compound & space group & case & measured & theory & remark & net spin moment [μB per atom] \\
\hline
AgMnGeO4 & P6222 & - & - & PBE+U & - & 0.19 \\
SrCaVO4 & I4mm & -1.6% uniaxial strain along [001] & - & revPBE & - & 0.12 \\
Fe$_2$IP & R$\bar{3}$m & - & - & DFT (PBEsol) & - & 0.48 \\
Co$_2$MgO$_3$ & Immm & - & - & PBE+U & - & 0.00 \\
F$_6$KMgV & Imma & - & - & PBE+U & - & 0.22 \\
CrNaSe$_2$ & R$\bar{3}$m & +1.5% [1$\bar{1}$00] uniaxial strain & unstrained CrNaSe2 (R-3m): saturation moment per atom = 0.75 μB (single crystal, in a saturating field, 2 K, SQUID magnetometry) & WC & - & 0.75 \\
BiMn & P6$_3$/mmc & - & saturation moment per atom = 1.98 μB (low-temperature phase) & DFT (PBEsol) & - & 1.70 \\
V2MnFe & P4/mmm & - & - & DFT (PBEsol) & - & 0.12 \\
FePd$_2$Pt & Fmmm & ferromagnetic & - & r2SCAN meta-GGA & - & 1.06 \\
ilmenite-type GeMnO$_3$ & - & - & - & DFT (PBEsol) & not the ground state & 1.00 \\
CoAu2Cu & C2/m & +2% biaxial strain in the (100) plane & - & RPBE & - & 0.46 \\
CoPtAgAl & P4mm & - & - & vdW-DF-C09 & - & 0.29 \\